{"compound": "Ba₄Fe₂O₁₀Pt", "space_group": "#64", "method": "r2SCAN+U shifted to the HSE06 gap", "refractive index in the long-wavelength limit": 2.99, "electronic part of the relative permittivity (ε_el)": 8.94, "real refractive index (589 nm)": 2.06, "long-wavelength refractive-index anisotropy": 0.621, "birefringence Δn at 589 nm": 0.923, "energy at which direct absorption first reaches 1 per micrometre [eV]": 0.94}
{"compound": "CuHfZr", "space_group": "#123", "method": "DFT (r2SCAN)", "bulk modulus B_0 [GPa]": 121}
{"compound": "F₃GeK", "space_group": "#11", "method": "r2SCAN+rVV10 shifted to the HSE06 gap", "refractive index in the long-wavelength limit": 1.59, "electronic part of the relative permittivity (ε_el)": 2.51, "real refractive index (589 nm)": 1.62, "long-wavelength refractive-index anisotropy": 0.126, "birefringence Δn at 589 nm": 0.159, "Abbe's number": 26}
{"compound": "MgNb₄S₈", "space_group": "#194", "method": "DFT (r2SCAN)", "saturation magnetisation μ_0M_s [T]": 0.003, "P(E_F) [%]": 23}
{"compound": "IrSc₃Te₂Zr₃", "space_group": "#189", "method": "DFT (r2SCAN)", "calculated bandgap [eV]": 0.00}
{"compound": "AgBa", "space_group": "#221", "expt.": "AgBa (Pnma): volume = 35.86 Å³/atom (diffraction)", "method": "DFT (r2SCAN)", "V/N [Å3/atom]": 34.0}
{"compound": "Hf₄NbZn₃", "space_group": "#123", "method": "DFT (r2SCAN)", "N(E_F) including spin-orbit coupling [per eV per atom]": 0.79, "cohesive energy per atom with spin-orbit coupling (SOC) [eV atom⁻¹]": 4.52}
{"compound": "Br₆CsW", "space_group": "#160", "method": "r2SCAN+U+rVV10", "effective density of states in the valence band at 300 K [per cm³]": 3.3e+20, "spacing between the uppermost valence band and the next one of like spin [eV]": 0.18, "separation of the valence-band edges of the two spin channels [eV]": 0.22}
{"compound": "HfNi₄P₂", "space_group": "#136", "method": "DFT (r2SCAN)", "elastic modulus c11 [GPa]": 303, "elastic modulus c12 [GPa]": 154, "elastic modulus c13 [GPa]": 176, "elastic modulus c33 [GPa]": 332, "elastic modulus c44 [GPa]": 102, "elastic modulus c66 [GPa]": 88.5}
{"compound": "9R perovskite BaO₃Si", "method": "DFT (r2SCAN)", "mean net atomic charge of Ba from Bader analysis [e]": 1.61, "mean net atomic charge of Si from Bader analysis [e]": 3.28, "mean net atomic charge of O from Bader analysis [e]": -1.63}
{"compound": "Ta3V3Sb2", "space_group": "R32", "method": "DFT (r2SCAN)", "5d orbital population per Ta atom (occupied states)": 4.3, "normalized first moment of the occupied Ta 5d projected density of states about E_F [eV]": -2.14, "3d orbital population per V atom (occupied states)": 4.0, "normalized first moment of the occupied V 3d projected density of states about E_F [eV]": -1.45, "5s orbital population per Sb atom (occupied states)": 1.4, "normalized first moment of the occupied Sb 5s projected density of states about E_F [eV]": -11.01}
{"compound": "C₁₄H₁₅FeNO₂", "space_group": "#4", "method": "r2SCAN + SOC", "valence-band spin splitting [meV]": 0.00, "CB spin splitting [meV]": 0.00}
{"compound": "Ga₂LaScZn₂", "space_group": "#164", "method": "DFT (r2SCAN)", "real permittivity ε′ at 633 nm": 4.0, "ε_2 at 633 nm": 21}
{"compound": "CuYZn₂", "space_group": "#63", "method": "DFT (r2SCAN)", "product of resistivity and electron mean free path along the least favourable axis [×10⁻¹⁶ Ω m²]": 17.7}
{"compound": "LaEu2TaO6", "space_group": "C2/m", "method": "DFT (r2SCAN)", "saturation magnetisation μ_0M_s [T]": 1.09}
{"compound": "Bi₂SnSr₂", "space_group": "#71", "method": "r2SCAN+rVV10", "calculated band gap with SOC [eV]": 0.00}